Calculated properties

orthorhombic LaTaO4 | PBEsol | V/N: 13.5 Å^3/atom [expt.: volume = 13.72 Å³/atom (diffraction)]
Al2SbAs in P3m1 | PBE+D3(BJ) | m_e*: 0.11 mₑ
Sc2GaAlO6 in R3, applied [0001]–[1-100] shear of +2.25% | HSE06 | calculated direct band gap: 6.475 eV
GePbCSn in P3m1 | MS2 (remark: doubtful: it includes the strain energy of another functional's geometry) | formation energy per atom: 0.76 eV atom⁻¹
NaLiMn2S4 in Pmm2, (001) in-plane biaxial strain of -0.5% | PBE (remark: not the ground state) | lattice constant a: 3.462 Å | cell parameter along the b axis: 5.268 Å | c lattice constant: 7.680 Å | crystallographic density D_x: 3.178 g/cm^3 | mean nearest-neighbor separation: 2.453 Å | minimum first-shell distance around Na: 2.652 Å
MoAsBr in R3m | GW (G₀W₀@PBE) | calculated direct band gap: 1.170 eV
Ga3AlIn2N6 in P31m | LDA | reciprocal of the direction-averaged inverse hole effective mass: 0.395 mₑ
PdNiGeSi in Pm, uniaxial strain ∥ [100]: +0.8% | PBEsol (remark: doubtful: the k-mesh, or the interpolation on it, may be too coarse) | E(ε) − E(0): 0.413 meV/atom | uniaxial stress (tension positive): 0.709 GPa
CSiO4 in F-43m | PBEsol (remark: doubtful) | reciprocal of the direction-averaged inverse hole effective mass: 1.422 mₑ
KMgAs in P4/nmm, cell parameters taken from KMgSb | PBEsol+D3(BJ) | calculated energy band gap: 0.90 eV
ZnSiS3 in R3c | PBE | V/N: 17.3 Å^3/atom
Mg2Hg3Te5 in Imm2, +0.75% shear strain between [100] and [010] | PBEsol | reciprocal of the direction-averaged inverse hole effective mass: 0.103 mₑ | E(ε) − E(0): 0.046 meV/atom | τ: 0.057 GPa
Mg3Cd4SeTe6 in Cm, -1% biaxial strain in the (001) plane | PBEsol | calculated direct band gap: 1.197 eV
4H-Ag in P6_3/mmc, relaxed from P63/mmc | SCAN | V/N: 17.0 Å^3/atom [expt.: volume = 18.04 Å³/atom (diffraction)]
Ba2AlTaO6 in Fm-3m | GW (G₀W₀@PBE) | calculated energy band gap: 5.23 eV
L12 TiPt3 in Pm-3m | PBE | V/N: 15.3 Å^3/atom [expt.: volume = 14.80 Å³/atom (diffraction)]